{"compound": "barium tritelluride", "space_group": "P-42_1m, #113", "method": "r²SCAN+rVV10", "volume [Å³/atom]": 35.0}
{"compound": "In8IrCa2", "space_group": "P4/mmm, #123", "method": "r2SCAN", "volume [Å³/atom]": 24.1}
{"compound": "stannite Cu2MnSnS4", "space_group": "I-42m", "method": "r²SCAN+U", "volume [Å³/atom]": 20.7}
{"compound": "Nb2BiO6F", "space_group": "Imma, #74", "method": "r2SCAN", "volume [Å³/atom]": 14.3}
{"compound": "antiperovskite Mn3RhN", "space_group": "Pm-3m", "method": "r2SCAN", "volume [Å³/atom]": 12.1, "measured": "volume = 12.19 Å³/atom (diffraction)"}
{"compound": "MgNa2Cl4", "space_group": "Pbam, #55", "method": "r²SCAN+rVV10", "volume [Å³/atom]": 21.7}
{"compound": "CuCaP", "space_group": "P6_3/mmc, #194", "method": "r2SCAN", "volume [Å³/atom]": 18.3}
{"compound": "Al3Co4Fe", "space_group": "R-3m, #166", "method": "r2SCAN", "volume [Å³/atom]": 11.3}
{"compound": "Li2SbF5", "space_group": "Cm", "method": "r2SCAN", "volume [Å³/atom]": 13.8}
{"compound": "MoPbF6", "space_group": "P-1, #2", "method": "r2SCAN", "volume [Å³/atom]": 13.4}
{"compound": "calcium diazenide", "space_group": "I4/mmm, #139", "method": "r2SCAN", "volume [Å³/atom]": 12.9}
{"compound": "AlCuNi", "space_group": "P-3m1, #164", "method": "r2SCAN", "volume [Å³/atom]": 11.8}
{"compound": "BaB2O4", "space_group": "R3c", "method": "r2SCAN", "volume [Å³/atom]": 13.8, "measured": "volume = 13.66 Å³/atom (163 K, diffraction)"}
{"compound": "PbNaRbO3", "space_group": "P2_1/m, #11", "method": "r²SCAN+rVV10", "volume [Å³/atom]": 16.4}
{"compound": "Al3Mn", "space_group": "I4/mmm, #139", "system": "NM calculation", "method": "r2SCAN", "volume [Å³/atom]": 13.5}
{"compound": "Bi2TlF7", "space_group": "P2_1/c, #14", "method": "r²SCAN+rVV10", "volume [Å³/atom]": 16.4}
{"compound": "RhFeZr4", "space_group": "I422, #97", "method": "r2SCAN", "volume [Å³/atom]": 19.5}
{"compound": "CoTaB2", "space_group": "Pnma, #62", "method": "r2SCAN", "volume [Å³/atom]": 9.4}
{"compound": "sulvanite-type copper tantalum telluride", "method": "r²SCAN+rVV10", "volume [Å³/atom]": 25.7}
{"compound": "LuScB2O6", "space_group": "R-3, #148", "method": "r2SCAN", "volume [Å³/atom]": 10.6}
{"compound": "Sm2O2Se", "space_group": "P-3m1", "method": "r2SCAN", "volume [Å³/atom]": 18.6, "measured": "volume = 18.36 Å³/atom (diffraction)"}
{"compound": "magnesium silver antimonide", "space_group": "F-43m, #216", "method": "r2SCAN", "volume [Å³/atom]": 23.0, "measured": "MgAgSb (I-4c2): volume = 22.27 Å³/atom (diffraction)"}
{"compound": "La3SiTe2", "space_group": "Fddd", "method": "r²SCAN+rVV10", "volume [Å³/atom]": 32.8}
{"compound": "Ni2Fe5", "space_group": "C2/m, #12", "method": "r2SCAN", "volume [Å³/atom]": 11.5}